Calculated properties

Q: What does PBEsol give for HfWO$_{5}$ (Pmc2$_{1}$)?
A: The average volume per atom is 17.1 A^3/atom.

Task: estimate the MACE-MPA-0 (machine-learned potential) result for wurtzite aluminum monophosphide ((0001) plane strained biaxially by +2%).
Answer: average volume per atom 21.4 A^3/atom

Task: estimate the r2SCAN result for Hf$_{4}$Ti$_{3}$N$_{7}$ (R$\bar{3}$m) (uniaxial strain ∥ [0001]: +3%).
Answer: average volume per atom 10.9 A^3/atom

Q: What does LDA give for MgCu$_{2}$Te$_{2}$ (P$\bar{4}$m2)?
A: The average volume per atom is 22.4 A^3/atom.

Task: estimate the EAM (force field) result for Ag$_{2}$Cu$_{2}$Al (R3m) ((0001) plane strained biaxially by -0.8%).
Answer: average volume per atom 15.0 A^3/atom

Task: estimate the PBEsol result for Ru$_{2}$N (R$\bar{3}$m).
Answer: average volume per atom 10.8 A^3/atom

Task: estimate the PBEsol result for Fe$_{2}$PtCo (Cmmm).
Answer: average volume per atom 12.2 A^3/atom

Q: What does AM05 give for AgPbAs (P4$_{2}$/mmc) (P = 6 GPa)?
A: The average volume per atom is 24.6 A^3/atom.

Task: estimate the PBEsol result for SrLaGaO4 (I4mm) (-0.5% biaxial strain in the (100) plane).
Answer: average volume per atom 13.1 A^3/atom

Task: estimate the MACE-MPA-0 (machine-learned potential) result for LaVGe3 (P63/mmc).
Answer: average volume per atom 19.2 A^3/atom

Q: What does TPSS give for rock-salt HfN (Fm-3m)?
A: The average volume per atom is 11.6 A^3/atom.
In the lab, HfN (Fm-3m) shows a volume of 11.53 Å³/atom (diffraction).

Q: What does revPBE give for Sc3InN4 (R-3m)?
A: The average volume per atom is 12.1 A^3/atom.

Q: What does SevenNet-l3i5 (machine-learned potential) give for LiNa$_{2}$CuSe$_{2}$ (P$\bar{6}$m2) ((0001) plane strained biaxially by -0.5%)?
A: The average volume per atom is 20.2 A^3/atom.

Q: What does PBE+D4 give for InS (indium(II) sulfide) (R3m)?
A: The average volume per atom is 26.1 A^3/atom.
In the lab, InS (Pnnm) shows a volume of 23.29 Å³/atom (diffraction).

Task: estimate the r2SCAN result for InGaAlSb$_{3}$ (P3m1).
Answer: average volume per atom 31.2 A^3/atom

Task: estimate the PBE result for Pt (platinum).
Answer: average volume per atom 15.6 A^3/atom
In the lab, Pt (Fm-3m) shows a volume of 15.08 Å³/atom (diffraction).

Task: estimate the PBE result for ZnSnN$_{2}$ (zinc tin nitride) (Pm).
Answer: average volume per atom 14.1 A^3/atom

Task: estimate the PBEsol result for Mn2GeMoO7 (Cm) (-3% biaxial strain in the (001) plane).
Answer: average volume per atom 12.5 A^3/atom

Task: estimate the PBEsol result for alpha-tungstia (P4/ncc).
Answer: average volume per atom 13.6 A^3/atom
Experiment gives it a volume of 13.74 Å³/atom (diffraction).

Task: estimate the LDA result for β-lithium metagallate.
Answer: average volume per atom 10.3 A^3/atom
When LiGaO2 (Pna21) is measured, the volume is 10.75 Å³/atom (diffraction).

Task: estimate the r2SCAN result for Hf$_{2}$Zr$_{2}$C$_{3}$N (R$\bar{3}$m) ((0001) plane strained biaxially by -0.5%).
Answer: average volume per atom 12.5 A^3/atom

Task: estimate the MACE-MPA-0 (machine-learned potential) result for NiCu5Al2 (R-3m).
Answer: average volume per atom 12.3 A^3/atom

Q: What does LDA give for Ni2Al5 (R-3m) (+0.8% biaxial strain in the (0001) plane)?
A: The average volume per atom is 13.8 A^3/atom.

Task: estimate the EAM (force field) result for NiPt (Pm$\bar{3}$m) (P = 1.5 GPa).
Answer: average volume per atom 12.2 A^3/atom

Q: What does PET-OMAD-S+D3(BJ) (machine-learned potential) give for PbSnP$_{2}$ (P3m1)?
A: The average volume per atom is 28.4 A^3/atom.

Task: estimate the PET-MAD-S 1.6 (machine-learned potential) result for YSc$_{4}$Al$_{2}$N$_{7}$ (I4mm).
Answer: average volume per atom 11.2 A^3/atom

Q: What does r2SCAN give for YHg (Pm$\bar{3}$m)?
A: The average volume per atom is 25.5 A^3/atom.
Measurements on it find a volume of 24.92 Å³/atom (diffraction).

Q: What does MACE-MPA-0 (machine-learned potential) give for AgSn$_{8}$Sb (C222)?
A: The average volume per atom is 28.0 A^3/atom.

Task: estimate the PBEsol result for β-Ga2O3 (C2/m) (+1.5% uniaxial strain along [100]).
Answer: average volume per atom 10.6 A^3/atom
In the lab, unstrained Ga2O3 (C2/m) shows a volume of 10.44 Å³/atom (273 K, diffraction).

Task: estimate the PBE result for HfWMoC2 (R3m).
Answer: average volume per atom 12.8 A^3/atom

Q: What does rigid-ion Morse (force field) give for Mg3ZnO4 (P4/mmm)?
A: The average volume per atom is 9.4 A^3/atom.

Task: estimate the optB88-vdW result for Ba$_{2}$AgSb (Fm$\bar{3}$m).
Answer: average volume per atom 36.9 A^3/atom